{"formula": "Pd8SbP2", "sg": "C2/m", "xc": "optPBE-vdW", "energy of formation [eV/atom]": -0.40}
{"formula": "CrSi", "sg": "No. 198", "case": "-1.5% biaxial strain parallel to (111)", "xc": "PET-OMAD-S (machine-learned potential)", "volume [Å³/atom]": 11.5, "experimental value": "unstrained CrSi (P213): volume = 12.33 Å³/atom (diffraction)"}
{"formula": "Nb2MnSe4", "sg": "C2/m", "case": "spins ferromagnetic", "xc": "HLE17", "net moment [μB/atom]": 0.66}
{"formula": "Cd2Pb3SnS6", "sg": "No. 156", "xc": "DFT-PBEsol", "lattice constant a [Å]": 4.037, "lattice constant c [Å]": 19.78, "density [g/cm³]": 6.883, "mean distance to the nearest neighbour [Å]": 2.839}
{"formula": "B2AsP", "sg": "No. 115", "xc": "DFT-HSE06", "theoretical smallest direct gap [eV]": 1.580, "shear modulus (Hill average) [GPa]": 156.1, "Young's modulus (Hill average) [GPa]": 352.8, "elastic constant C11 [GPa]": 380.8, "elastic constant C12 [GPa]": 21.27, "elastic constant C13 [GPa]": 73.89}
{"formula": "SnClI", "sg": "Pnma", "xc": "DFT (LDA)", "remark": "doubtful", "hole mass (harmonic mean over directions) [m_e]": 0.616}
{"formula": "Li2Ta2SeTe3", "sg": "No. 156", "case": "external pressure of 4 GPa", "xc": "r2SCAN50", "theoretical band gap [eV]": 2.66}
{"formula": "CdAl4SbAs3Se", "sg": "Pm", "xc": "DFT-HSE06", "mean electron mass [m_e]": 0.14}
{"formula": "ScTiPbN", "sg": "P-3m1", "case": "P-3m1 order with 17% unlike pairs", "xc": "MACE-MPA-0 (machine-learned potential)", "energy relative to the P-3m1 order with 0% unlike pairs [meV/atom]": -14.63}
{"formula": "K2ScTlCl6", "sg": "R3", "case": "R3 order with 80% unlike pairs", "xc": "DFT-r2SCAN", "hole mass (harmonic mean over directions) [m_e]": 1.723, "energy relative to the R3 order with 100% unlike pairs [meV/atom]": -4.330}
{"formula": "SnSi2", "sg": "No. 139", "xc": "DFT-PBEsol", "energy of formation [eV/atom]": 0.29}
{"formula": "MoPt", "sg": "No. 51", "xc": "TM", "energy of formation [eV/atom]": -0.33}